First-principles data

[r²SCAN0+SOC] Ba4SeS2Te [Pmmm], +0.5% axial strain in the [001] direction: calculated band gap = 3.34 eV
[DD-r²SCANH] Pb2STe [I-42d]: calculated band gap = 1.30 eV
[r2SCAN] V2O5 [P-1], 12 GPa (remark: doubtful: two programs disagree under PBEsol): calculated band gap = 1.55 eV [experiment: V2O5 (Pmmn) at ambient pressure: band gap = 2.35 eV]
[HSE06] In2S2Se [I41md]: calculated band gap = 2.70 eV
[TM] MgCd2Te3 [Cmc21], -1.5% axial strain in the [001] direction: calculated band gap = 1.66 eV
[GW (G₀W₀@HSE06)] monoclinic Cu2GeS3 [Cc]: calculated band gap = 0.93 eV [experiment: band gap = 1.65 eV (powder, 295 K, quantum-efficiency edge)]
[HSE06] Rb3YBr6 [R-3]: calculated band gap = 5.63 eV
[DD-RSH-CAM+SOC] SbF3 [Cmcm]: calculated band gap = 6.79 eV [experiment: SbF3 (Ama2): optical gap = 4.3 eV (UV-vis-NIR absorption edge)]
[optB88-vdW] TiTa2Nb2 [C2/m]: calculated band gap = 0.00 eV
[r2SCAN] BaAu2GeSe4 [I222], with the lattice vectors of BaAu2SiSe4: calculated band gap = 0.81 eV
[BLYP] CsGaSe2 [C2]: calculated band gap = 2.41 eV
[r²SCANh] CsLaSTe [R3m]: calculated band gap = 2.45 eV
[r2SCAN] cristobalite-type AlPO4 [I-4], ε_biax = -2% in the (001) plane: calculated band gap = 6.58 eV [experiment: unstrained AlPO4 (phase not stated): optical gap = 8.1 eV]
[HSE06] stannite-type Cu2ZnSiTe4, -1.5% axial strain in the [110] direction (remark: doubtful: the cell isn't fully relaxed): calculated band gap = 1.05 eV [experiment: unstrained Cu2ZnSiTe4 (tetragonal, I-42m): band gap = 1.47 eV]
[HSE06] Ba4S3Se [Pm-3m], with the lattice vectors of Sr4S3Se: calculated band gap = 2.55 eV
[DD-r²SCANH] K2TeO3 [P321]: calculated band gap = 6.47 eV